Computed values

With r²SCAN, we obtain for Zr₅S₂ (C2/c, no. 15) a density of 6.28 g/cc, a formation energy with respect to competing phases of 58 meV atom⁻¹, a cohesive energy of the solid of 5.92 eV atom⁻¹ and a N(EF) of 0.56 per eV per atom. Calculations on Al₃Co₃Si₄ (Im3̄m, no. 229) with r²SCAN yield a theoretical band gap Eg of 0.00 eV. With r²SCAN, we obtain for GaCo₂Nd₂ (Immm, no. 71) a bulk modulus K of 74 GPa. Calculations on Pt5Al3 (Pbam) with r²SCAN yield a ΔHf of -0.96 eV atom⁻¹. As measured, it has a formation enthalpy of -704 kJ/mol, or -0.9121 eV/atom (quoted from the de Boer and Pretorius compilations). With r²SCAN+DMFT at 600 K with a fixed double counting, paramagnetic, we obtain for CoFe₄SiB₂ (I4/mcm, no. 140) a DMFT spectral gap in the paramagnetic state of 0.0 eV, a maximum DMFT instantaneous local moment √⟨m_z²⟩ of 1.86 μB and a maximum single-axis long-lived local moment of the paramagnetic phase from DMFT of 0.75 μB. With HSE, we obtain for cubic potassium metaaluminate a theoretical band gap Eg of 4.56 eV. Calculations on the (103) surface of Cu2TeS (P-4m2) with r²SCAN yield a γ_surf of 0.40 J m-2. Calculations on Ru₅Zr₂Si₃ (041) (Cmc2₁, no. 36) with r²SCAN yield a γ_surf of 2.28 J m-2.